Calculated properties

triclinic C<sub>9</sub>H<sub>15</sub>N<sub>5</sub>O<sub>3</sub> (P-1) / r2SCAN+rVV10 / volume: 7.9 Å³/atom
Ca6PdGe2 (P-62m) / DFT (r2SCAN) / volume: 27.7 Å³/atom
triclinic Nb<sub>3</sub>CdBi<sub>6</sub>O<sub>18</sub> (P1) / DFT (r2SCAN) / volume: 14.4 Å³/atom
monoclinic Al<sub>3</sub>V<sub>4</sub>Hf<sub>2</sub>C<sub>3</sub> (C2/c) / DFT (r2SCAN) / volume: 13.0 Å³/atom
orthorhombic MoThB<sub>4</sub> (Cmmm) / DFT (r2SCAN) / volume: 11.4 Å³/atom [measured: volume 11.35 Å³/atom (diffraction)]
C18H16Ge (C2/c) / r2SCAN+rVV10 / volume: 10.3 Å³/atom
monoclinic AgCu<sub>3</sub> (P2<sub>1</sub>/m) / DFT (r2SCAN) / volume: 13.0 Å³/atom
monoclinic TiNaI<sub>4</sub> (P2/m) / r2SCAN+U+rVV10 / volume: 35.8 Å³/atom
monoclinic YLa<sub>2</sub>K<sub>3</sub>O<sub>6</sub> (C2/m) / DFT (r2SCAN) / volume: 17.7 Å³/atom
K2TcBr5Cl (I4mm) / r2SCAN+rVV10 / volume: 29.5 Å³/atom
monoclinic La<sub>6</sub>SbAs<sub>3</sub>S<sub>2</sub> (C2/m) / r2SCAN+rVV10 / volume: 29.0 Å³/atom
CsPH2Cl8 (P-1) / r2SCAN+rVV10 / volume: 24.0 Å³/atom
cubic BiIrSc (F-43m) / DFT (r2SCAN) / volume: 22.3 Å³/atom
C37H28O4 (I-4) / r2SCAN+rVV10 / volume: 10.2 Å³/atom
cubic SnTiMn<sub>2</sub> (Fm-3m) / DFT (r2SCAN) / volume: 16.2 Å³/atom
monoclinic La<sub>8</sub>As<sub>4</sub>Se<sub>3</sub> (C2/m) / r2SCAN+rVV10 / volume: 30.4 Å³/atom
Ta2Ru5SnB2 (P4/mbm) / DFT (r2SCAN) / volume: 13.3 Å³/atom
tetragonal AgRuLa<sub>2</sub> (P4/mmm) / DFT (r2SCAN) / volume: 25.0 Å³/atom
orthorhombic Nb<sub>3</sub>BAs (Cmcm) / DFT (r2SCAN) / volume: 15.2 Å³/atom
RbCr3F9 (P6/mmm) / r2SCAN+U / volume: 14.3 Å³/atom
monoclinic PuBaK<sub>2</sub>Br<sub>8</sub> (P2/m) / r2SCAN+U / volume: 40.5 Å³/atom
rhombohedral Bi<sub>2</sub>Au<sub>3</sub>KCs<sub>2</sub> (R-3m) / r2SCAN+rVV10 / volume: 35.6 Å³/atom
SrTeO4 (P2/c) / DFT (r2SCAN) / volume: 14.6 Å³/atom [measured: SrTeO4 (Pbcn): volume 15.40 Å³/atom (295 K, diffraction)]
rhombohedral PuAc<sub>3</sub>Rb<sub>3</sub>O<sub>8</sub> (R-3m) / r2SCAN+U / volume: 21.9 Å³/atom